Task: estimate the GGA-PBEsol result for HfTaNbC3 (space group Imm2).
Answer: lattice constant a 3.178 Å, lattice constant b 4.498 Å, lattice constant c 9.536 Å, density 11.90 g/cm³, mean distance to the nearest neighbour 2.235 Å and shortest distance between two atoms 2.228 Å

Task: estimate the GGA-PBEsol result for a zirconium-for-yttrium substitution (ZrY) in lanthanum yttrium oxide LaYO₃ (space group P3m1, No. 156) (1 out of 6).
Answer: lattice constant a 3.772 Å, lattice constant c 5.901 Å, mean distance from the doped site to its 4 nearest neighbours 2.051 Å and change in volume per atom -0.793 %

Q: What does GGA-PBEsol give for an atomically thin sheet of tungsten tantalum selenide WTaSe₄?
A: The lattice constant a is 3.352 Å, the lattice constant b is 5.812 Å, the mean distance to the nearest neighbour is 2.541 Å, the height between the outermost atoms is 3.373 Å and the mean distance from Ta to its 6 nearest neighbours is 2.568 Å.

Q: What does GGA-PBE give for Fe substituting for Mo in Mo (space group Im-3m) (3.12% Fe)?
A: The lattice constant a is 3.155 Å, the mean distance from the doped site to its 8 nearest neighbours is 2.730 Å and the change in volume per atom is -0.719 %.

Q: What does r²SCAN give for the tantalum niobium carbide Ta₆NbC₇ (space group R-3m, No. 166)?
A: The lattice constant a is 3.161 Å and the lattice constant c is 54.19 Å.

Task: estimate the r²SCAN result for a lead-for-indium substitution (PbIn) (site 4 of 4) in ordered In₀.₈Ga₀.₂P (space group Cm, No. 8) (1 out of 12).
Answer: lattice constant a 7.168 Å, lattice constant b 4.134 Å, lattice constant c 17.09 Å, mean distance from the doped site to its 4 nearest neighbours 2.691 Å and change in volume per atom 1.679 %

Task: estimate the GGA-PBEsol result for the lithium copper oxide Li₃Cu₂O₄ (space group C2/m, No. 12).
Answer: lattice constant a 9.913 Å, lattice constant b 2.764 Å and lattice constant c 7.164 Å
Measurements on it find a = 9.946, b = 2.778, c = 7.26 Å (powder, diffraction, on the paper's own axes).

Task: estimate the GGA-PBEsol result for the yttrium scandium silicide Y₂Sc₂Si₃ (space group P-6m2, No. 187).
Answer: lattice constant a 4.714 Å, lattice constant c 8.941 Å, density 3.397 g/cm³, mean distance to the nearest neighbour 2.622 Å and shortest distance between two atoms 2.494 Å

Task: estimate the GGA-PBE result for a tellurium-for-phosphorus substitution (TeP) (next to 1 Al and 3 Ga) in GaAl₃P₂Sb₂ (space group R3m, No. 160) (12.5% Te-doped).
Answer: lattice constant a 4.212 Å, lattice constant c 40.74 Å, mean distance from the doped site to its 4 nearest neighbours 2.780 Å and change in volume per atom 2.817 %

Task: estimate the rev-vdW-DF2 result for an iodine-for-selenium substitution (ISe) in WMo₃Se₂Te₆ (space group P-6m2, No. 187) (1 out of 6).
Answer: lattice constant a 3.487 Å, lattice constant c 27.73 Å, mean distance from the doped site to its 3 nearest neighbours 2.809 Å and change in volume per atom 0.971 %

Task: estimate the PBE+D3(BJ) result for ordered InSe₀.₅S₀.₅ (space group P3m1, No. 156).
Answer: lattice constant a 3.960 Å, lattice constant c 16.35 Å, density 5.098 g/cm³, mean distance to the nearest neighbour 2.598 Å and mean distance from Se to its 3 nearest neighbours 2.640 Å

Q: What does PBE+D3(BJ) give for the hafnium titanium sulfide Hf₂TiS₆ (space group C2/m, No. 12)?
A: The lattice constant a is 12.92 Å, the lattice constant b is 3.536 Å, the lattice constant c is 8.343 Å, the density is 5.380 g/cm³, the mean distance to the nearest neighbour is 2.475 Å and the β of the conventional cell is 104.6 °.